DFT results

Li4Ni3FeO8 (space group R-3m)
functional: r2SCAN+U, harmonic
r2SCAN+U frequency of the lowest zone-center optical mode (imaginary reported as negative): -156 cm-1
ω_max(Γ) (r2SCAN+U, no LO-TO splitting): 603 cm-1
lowest phonon frequency at cell-doubling wave vectors (r2SCAN+U, negative if imaginary): -198 cm-1
lowest phonon frequency ω_min in r2SCAN+U (negative if imaginary, otherwise set to 0): -198 cm-1
highest lattice vibrational frequency from r2SCAN with a Hubbard U correction: 608 cm-1

NaVO2 (space group R-3m)
functional: harmonic phonons (r2SCAN+U, with PBEsol+U's Born charges)
r2SCAN+U frequency of the lowest zone-center optical mode (imaginary reported as negative): 192 cm-1
ω_max(Γ) (r2SCAN+U, no LO-TO splitting): 570 cm-1
lowest phonon frequency at cell-doubling wave vectors (r2SCAN+U, negative if imaginary): 94 cm-1
lowest phonon frequency ω_min in r2SCAN+U (negative if imaginary, otherwise set to 0): 0 cm-1
highest lattice vibrational frequency from r2SCAN with a Hubbard U correction: 679 cm-1
⟨ωph⟩ (r2SCAN+U): 345 cm-1

Li2CuCoO4 (space group P2/m)
functional: harmonic phonons (r2SCAN+U, with PBEsol+U's Born charges)
r2SCAN+U frequency of the lowest zone-center optical mode (imaginary reported as negative): 222 cm-1
ω_max(Γ) (r2SCAN+U, no LO-TO splitting): 586 cm-1
lowest phonon frequency at cell-doubling wave vectors (r2SCAN+U, negative if imaginary): 84 cm-1
lowest phonon frequency ω_min in r2SCAN+U (negative if imaginary, otherwise set to 0): 0 cm-1
highest lattice vibrational frequency from r2SCAN with a Hubbard U correction: 635 cm-1
⟨ωph⟩ (r2SCAN+U): 396 cm-1

perovskite NaVF3
functional: harmonic phonons (r2SCAN+U, with PBEsol+U's Born charges)
r2SCAN+U frequency of the lowest zone-center optical mode (imaginary reported as negative): 78 cm-1
ω_max(Γ) (r2SCAN+U, no LO-TO splitting): 500 cm-1
lowest phonon frequency at cell-doubling wave vectors (r2SCAN+U, negative if imaginary): 52 cm-1
lowest phonon frequency ω_min in r2SCAN+U (negative if imaginary, otherwise set to 0): 0 cm-1
highest lattice vibrational frequency from r2SCAN with a Hubbard U correction: 555 cm-1
⟨ωph⟩ (r2SCAN+U): 256 cm-1

spinel ZnCo2O4
functional: r2SCAN+U, harmonic
r2SCAN+U frequency of the lowest zone-center optical mode (imaginary reported as negative): 186 cm-1
ω_max(Γ) (r2SCAN+U, no LO-TO splitting): 730 cm-1
lowest phonon frequency at cell-doubling wave vectors (r2SCAN+U, negative if imaginary): 112 cm-1
lowest phonon frequency ω_min in r2SCAN+U (negative if imaginary, otherwise set to 0): 0 cm-1
highest lattice vibrational frequency from r2SCAN with a Hubbard U correction: 736 cm-1
⟨ωph⟩ (r2SCAN+U): 444 cm-1
experimental value: ZnCo2O4 (spinel, Fd-3m): highest zone-centre phonon 686.31 cm⁻¹ (A1g, highest Raman mode, cation-disordered electrodeposited film, Raman spectroscopy)

garnet-type Na3Li3Cr2F12
functional: harmonic phonons (r2SCAN+U, with PBEsol+U's Born charges)
r2SCAN+U frequency of the lowest zone-center optical mode (imaginary reported as negative): 70 cm-1
ω_max(Γ) (r2SCAN+U, no LO-TO splitting): 629 cm-1
lowest phonon frequency at cell-doubling wave vectors (r2SCAN+U, negative if imaginary): 69 cm-1
lowest phonon frequency ω_min in r2SCAN+U (negative if imaginary, otherwise set to 0): 0 cm-1
highest lattice vibrational frequency from r2SCAN with a Hubbard U correction: 650 cm-1
⟨ωph⟩ (r2SCAN+U): 307 cm-1

ilmenite-type NiMnO3 (space group R-3)
functional: harmonic phonons (r2SCAN+U, with PBEsol+U's Born charges)
r2SCAN+U frequency of the lowest zone-center optical mode (imaginary reported as negative): 196 cm-1
ω_max(Γ) (r2SCAN+U, no LO-TO splitting): 677 cm-1
lowest phonon frequency at cell-doubling wave vectors (r2SCAN+U, negative if imaginary): 131 cm-1
lowest phonon frequency ω_min in r2SCAN+U (negative if imaginary, otherwise set to 0): 0 cm-1
highest lattice vibrational frequency from r2SCAN with a Hubbard U correction: 711 cm-1
⟨ωph⟩ (r2SCAN+U): 412 cm-1

Li3MoF6 (space group R3)
functional: harmonic phonons (r2SCAN+U, with PBEsol+U's Born charges)
r2SCAN+U frequency of the lowest zone-center optical mode (imaginary reported as negative): 144 cm-1
ω_max(Γ) (r2SCAN+U, no LO-TO splitting): 518 cm-1
lowest phonon frequency at cell-doubling wave vectors (r2SCAN+U, negative if imaginary): 63 cm-1
lowest phonon frequency ω_min in r2SCAN+U (negative if imaginary, otherwise set to 0): 0 cm-1
highest lattice vibrational frequency from r2SCAN with a Hubbard U correction: 614 cm-1
⟨ωph⟩ (r2SCAN+U): 300 cm-1

LaCrF6 (space group R-3)
functional: harmonic phonons (r2SCAN+U, with PBE+U's Born charges)
r2SCAN+U frequency of the lowest zone-center optical mode (imaginary reported as negative): 104 cm-1
ω_max(Γ) (r2SCAN+U, no LO-TO splitting): 580 cm-1
lowest phonon frequency at cell-doubling wave vectors (r2SCAN+U, negative if imaginary): 73 cm-1
lowest phonon frequency ω_min in r2SCAN+U (negative if imaginary, otherwise set to 0): 0 cm-1
highest lattice vibrational frequency from r2SCAN with a Hubbard U correction: 634 cm-1
⟨ωph⟩ (r2SCAN+U): 292 cm-1

LiNiO2 (space group P21/c)
functional: harmonic phonons (r2SCAN+U, with PBEsol+U's Born charges)
r2SCAN+U frequency of the lowest zone-center optical mode (imaginary reported as negative): 169 cm-1
ω_max(Γ) (r2SCAN+U, no LO-TO splitting): 599 cm-1
lowest phonon frequency at cell-doubling wave vectors (r2SCAN+U, negative if imaginary): 87 cm-1
lowest phonon frequency ω_min in r2SCAN+U (negative if imaginary, otherwise set to 0): 0 cm-1
highest lattice vibrational frequency from r2SCAN with a Hubbard U correction: 650 cm-1
⟨ωph⟩ (r2SCAN+U): 385 cm-1
experimental value: LiNiO2 (R-3m): highest zone-centre phonon 545 cm⁻¹ (powder, Raman scattering)

hexagonal perovskite BaNiO3, at: M
functional: r2SCAN+U, harmonic
r2SCAN+U frequency of the lowest zone-center optical mode (imaginary reported as negative): 33 cm-1
ω_max(Γ) (r2SCAN+U, no LO-TO splitting): 647 cm-1
lowest phonon frequency at cell-doubling wave vectors (r2SCAN+U, negative if imaginary): -18 cm-1
lowest phonon frequency ω_min in r2SCAN+U (negative if imaginary, otherwise set to 0): -18 cm-1
highest lattice vibrational frequency from r2SCAN with a Hubbard U correction: 668 cm-1
lowest phonon at M (negative if imaginary) by r2SCAN+U: -18 cm⁻¹

AlTiO3 (space group Pnma)
functional: r2SCAN+U, harmonic
r2SCAN+U frequency of the lowest zone-center optical mode (imaginary reported as negative): 90 cm-1
ω_max(Γ) (r2SCAN+U, no LO-TO splitting): 720 cm-1
lowest phonon frequency at cell-doubling wave vectors (r2SCAN+U, negative if imaginary): 85 cm-1
lowest phonon frequency ω_min in r2SCAN+U (negative if imaginary, otherwise set to 0): 0 cm-1
highest lattice vibrational frequency from r2SCAN with a Hubbard U correction: 784 cm-1
⟨ωph⟩ (r2SCAN+U): 432 cm-1

α-Li3VF6
functional: harmonic phonons (r2SCAN+U, with PBEsol+U's Born charges)
r2SCAN+U frequency of the lowest zone-center optical mode (imaginary reported as negative): 74 cm-1
ω_max(Γ) (r2SCAN+U, no LO-TO splitting): 626 cm-1
lowest phonon frequency at cell-doubling wave vectors (r2SCAN+U, negative if imaginary): 47 cm-1
lowest phonon frequency ω_min in r2SCAN+U (negative if imaginary, otherwise set to 0): 0 cm-1
highest lattice vibrational frequency from r2SCAN with a Hubbard U correction: 661 cm-1
⟨ωph⟩ (r2SCAN+U): 312 cm-1

NiCrF6 (space group R-3)
functional: harmonic phonons (r2SCAN+U, with PBE+U's Born charges)
r2SCAN+U frequency of the lowest zone-center optical mode (imaginary reported as negative): 138 cm-1
ω_max(Γ) (r2SCAN+U, no LO-TO splitting): 633 cm-1
lowest phonon frequency at cell-doubling wave vectors (r2SCAN+U, negative if imaginary): 83 cm-1
lowest phonon frequency ω_min in r2SCAN+U (negative if imaginary, otherwise set to 0): 0 cm-1
highest lattice vibrational frequency from r2SCAN with a Hubbard U correction: 714 cm-1
⟨ωph⟩ (r2SCAN+U): 318 cm-1

CaCu3Ti4O12 (space group Im-3)
functional: harmonic phonons (r2SCAN+U, with PBEsol's Born charges)
r2SCAN+U frequency of the lowest zone-center optical mode (imaginary reported as negative): 108 cm-1
ω_max(Γ) (r2SCAN+U, no LO-TO splitting): 731 cm-1
lowest phonon frequency at cell-doubling wave vectors (r2SCAN+U, negative if imaginary): 111 cm-1
lowest phonon frequency ω_min in r2SCAN+U (negative if imaginary, otherwise set to 0): 0 cm-1
highest lattice vibrational frequency from r2SCAN with a Hubbard U correction: 763 cm-1
⟨ωph⟩ (r2SCAN+U): 358 cm-1
experimental value: highest zone-centre phonon 761 cm⁻¹ (powder, Raman scattering at room temperature)

Li5VO2F4 (space group P-3m1)
functional: harmonic phonons (r2SCAN+U, with PBEsol+U's Born charges)
r2SCAN+U frequency of the lowest zone-center optical mode (imaginary reported as negative): 82 cm-1
ω_max(Γ) (r2SCAN+U, no LO-TO splitting): 690 cm-1
lowest phonon frequency at cell-doubling wave vectors (r2SCAN+U, negative if imaginary): 42 cm-1
lowest phonon frequency ω_min in r2SCAN+U (negative if imaginary, otherwise set to 0): 0 cm-1
highest lattice vibrational frequency from r2SCAN with a Hubbard U correction: 707 cm-1
⟨ωph⟩ (r2SCAN+U): 343 cm-1